compound; symmetry; case; experiment; functional; result
Mg₃Zn₃S₅Se; P3m1, no. 156; -; -; AK13; calculated lowest direct bandgap 3.454 eV
GeSi4; I-4m2; -; -; DFT-LDA; calculated lowest direct bandgap 0.385 eV
ordered In₀.₅Ga₀.₅AsO₄; P1̄, no. 2; -; -; HSE; "calculated lowest direct bandgap 2.853 eV; hole effective mass (harmonic mean over directions) 1.445 mₑ"
K₂NaInI₄; P2/m, no. 10; +1.5% strain along the [010] axis, no transverse cell relaxation; -; HISS+SOC; calculated lowest direct bandgap 3.670 eV
CdPbF₆; R3̄, no. 148; (0001)-plane biaxial strain: +3%; -; OFR2; calculated lowest direct bandgap 2.442 eV
cubic antiperovskite Ca₃NBi; -; pressure: 0.5 GPa; -; AM05; calculated lowest direct bandgap 0.293 eV
Pb₃Ta₂O₈; R3̄m, no. 166; -; -; r²SCAN; calculated lowest direct bandgap 3.644 eV
Ca₂CdZn₂Te₅; I4̄m2, no. 119; -; -; HSE; "calculated lowest direct bandgap 2.082 eV; hole effective mass (harmonic mean over directions) 0.534 mₑ; isotropic shear modulus μ (Hill approximation) 5.87 GPa; Hill-averaged Young's modulus 16.69 GPa; elastic constant C11 55.21 GPa; elastic constant C12 17.34 GPa"
Mg2SnHg3Se3Te3; Cm; on the lattice of Mg2ZnHg3Se3Te3; -; HISS; calculated lowest direct bandgap 1.823 eV
SiSn; P63mc; -2% biaxial strain in the (0001) plane; -; MS-PBEl; calculated lowest direct bandgap 1.010 eV
Sr₂AlO₃H; I4mm, no. 107; -; -; r2SCAN+rVV10; calculated lowest direct bandgap 4.894 eV
BeZnTe₂; R3m, no. 160; (0001)-plane biaxial strain: +2.4%; -; HSE; calculated lowest direct bandgap 2.744 eV
SrAl₂O₄; C2, no. 5; (010)-plane biaxial strain: -0.75%; unstrained SrAl2O4 (P21): band gap = 6.5 eV; rev-vdW-DF2; calculated lowest direct bandgap 4.393 eV
CsBeAs; C2/m, no. 12; -; -; HSE; calculated lowest direct bandgap 2.370 eV
Mg₂PdO₄; Cmmm, no. 65; -; -; HSE12s; calculated lowest direct bandgap 3.933 eV
ordered Mg₀.₅Cd₀.₅S₀.₅Se₀.₅; P3m1, no. 156; (0001)-plane biaxial strain: +3%; -; M05-2X; calculated lowest direct bandgap 4.527 eV